Simulation summary

Calculations on a Zr₂C(11-20) slab in R-3m (d_slab = 8.3 Å) with HSE06 hybrid DFT (remark: doubtful: it includes the strain energy of another functional's geometry) yield a surface energy σ of 2.65 J/m2. Calculations on AgAlTe₂ in Pmn2₁ with DFT (PBEsol) yield a mean atomic volume of 30.1 Å³ per atom. As measured, AgAlTe2 (I-42d) has a volume of 29.31 Å³/atom (diffraction). With optB88-vdW, we obtain for the (100) surface of Cs2PdHgCl6 in I4/mmm (7.4 Å film) an electron affinity χ of 4.32 eV. With DFT-LDA, we obtain for Ni₆Zn₂C in P4/mmm a density of states N(E) averaged over approximately EF ± 0.4 eV of 0.631 states/eV per atom.